DFT results

Compound  Symmetry  Case  Functional  Remark  Result  measured
Cu7 Si1  #225  -  WC  -  V/N 11.6 Å³ per atom  -
HfZrC2  Pmmn  -  DFT-PBEsol  -  DOS within ~0.2 eV of EF 0.145 states/eV per atom  -
Cu1 Hg3 Ti4  #139  -  hybrid DFT (HSE06)  doubtful: the cells may be in different spin or electronic states, so their differences needn't come from the stated change  DOS within ~0.4 eV of EF 0.482 states/eV per atom; alloy formation enthalpy from the P4/mmm parent compounds TiHg and TiCu -8.463 meV atom⁻¹  -
Al3 Cu2 Mo3  #156  -  PET-OMat-S (machine-learned potential)  without LO-TO splitting  top zone-centre optical mode 344 cm⁻¹  -
La2 N1  #123  -  DFT (LDA)  -  enthalpy of formation -1.02 eV/atom  -
CaHgCl2  R-3m  +2.25% shear strain between [0001] and [11-20]  DFT-PBEsol  without LO-TO splitting  top zone-centre optical mode 268 cm⁻¹  -
O4 W1 Zr1  #7  -  DFT (r2SCAN)  -  enthalpy of formation -2.70 eV/atom  -
Ca5Te3SSe  Cm  -  DFT (r2SCAN)  -  direction-averaged hole mass mh (harmonic mean) 0.390 m₀  -
Hf1 Te1  #109  -  LDA+SOC  -  lowest zone-center optical phonon frequency (negative if imaginary) 97.27 cm⁻¹  -
La1 Ru1 Si1  #129  -  PBEsol+DMFT  -  largest local d moment surviving at long times in the paramagnet 0.079 Bohr magnetons; largest instantaneous d-shell magnetic moment 1.448 Bohr magnetons; quasiparticle mass enhancement 1/Z 1.040  -
In1 Mg1 Rh1 Zr1  #216  -  DFT (LDA)  -  K0 127 GPa  -
Br1 Fr6 I1 O2  #187  -  DFT (r2SCAN)  -  max. Γ phonon freq. (computed cell) 301.9 cm⁻¹; alloy formation enthalpy from the P63/mmc parent compounds Fr3OI and Fr3OBr 2.163 meV atom⁻¹  -
AgCuIn  I4mm  -  hybrid DFT (HSE06)  -  enthalpy of formation -0.02 eV/atom  -
Ba1 Ca3 Si8  #155  -  r2SCAN+rVV10+SOC  -  V/N 22.3 Å³ per atom  -
As1 Li1 Mg1  #216  -  DFT-PBEsol  -  Poisson's ratio from the Hill-averaged bulk and shear moduli 0.197; aggregate compressional wave velocity VP 5.711 km s⁻¹; S-wave velocity of the polycrystalline material 3.509 km s⁻¹; ΘD (elastic) 429.0 K  -
Li1 Sc1 Te2  #164  -  rMS-RPBEl  -  V/N 26.6 Å³ per atom  -
Mn1 Te1  #36  [100] axis strained uniaxially by +2.4%  DFT (r2SCAN)  -  max. Γ phonon freq. (computed cell) 198.0 cm⁻¹; max. atomic spin moment ms 4.357 Bohr magnetons; total energy per atom referenced to zero strain 2.029 meV atom⁻¹; longitudinal stress in uniaxial tension (+) or compression (−) 0.836 GPa  unstrained Mn1 Te1 (NiAs type, P63/mmc): ordered moment = 5 μB (for Mn)
WO3  P-421m  -1.5% biaxial strain in the (100) plane  PET-OMat-S (machine-learned potential)  doubtful  V/N 13.9 Å³ per atom  unstrained WO3 (P21/c): volume = 13.22 Å³/atom (diffraction)
CuAu-type CuInSe2  -  -  DFT-PBEsol  -  V/N 24.1 Å³ per atom  CuInSe2 (I-42d): volume = 24.24 Å³/atom (diffraction)
In1 Te1  #166  -  r2SCAN+D3(BJ)  without LO-TO splitting  top zone-centre optical mode 206 cm⁻¹  -
C1 Pb1 Si1  #44  -  PET-OMat-S (machine-learned potential)  without LO-TO splitting  top zone-centre optical mode 596 cm⁻¹  -
S4 V1 W2  #12  -  DFT (r2SCAN)  -  average distance from W to its 6 nearest neighbors 2.480 Å  -
Al1 In2  #140  -  rev-vdW-DF2  -  DOS within ~0.2 eV of EF 0.419 states/eV per atom  -
Mn3 S2 Te2 Zn1  #160  -  PET-OMat-S (machine-learned potential)  not the ground state  V/N 26.1 Å³ per atom  -
Au1 Cd1  #123  -  DFT (r2SCAN)  -  V/N 18.8 Å³ per atom  Au1 Cd1 (Pm-3m): volume = 18.30 Å³/atom (diffraction)
Ac4AsPH4Br2  C2/m  -  DFT (LDA)  doubtful  direction-averaged hole mass mh (harmonic mean) 0.359 m₀  -
Al3 Ru2  #139  -  DFT-PBEsol  -  calculated band gap Eg 0.00 eV  -
Ag4 O4 Pb1 Sr1  #5  -  AM05  doubtful: the cell and its end members may not have kept one structure  alloy formation enthalpy from the C2/c parent compounds Ag2PbO2 and Ag2SrO2 -1.143 meV atom⁻¹  -
Al1 B4 N5  #82  -  rSCAN  -  direction-averaged hole mass mh (harmonic mean) 0.582 m₀  -
RbInO2  R-3m  +3% uniaxial strain along [0001], other dimensions held  DFT-PBEsol  -  total energy per atom referenced to zero strain 6.473 meV atom⁻¹; longitudinal stress in uniaxial tension (+) or compression (−) 4.816 GPa  -
Fe1 O6 Sr2 Zr1  #225  -  MS-B86bl  -  net magnetic moment μ 0.20 Bohr magnetons per atom  -
Ac1 Na1 Pb2 S3 Se1  #71  -  DFT-PBEsol  -  K0 52 GPa  -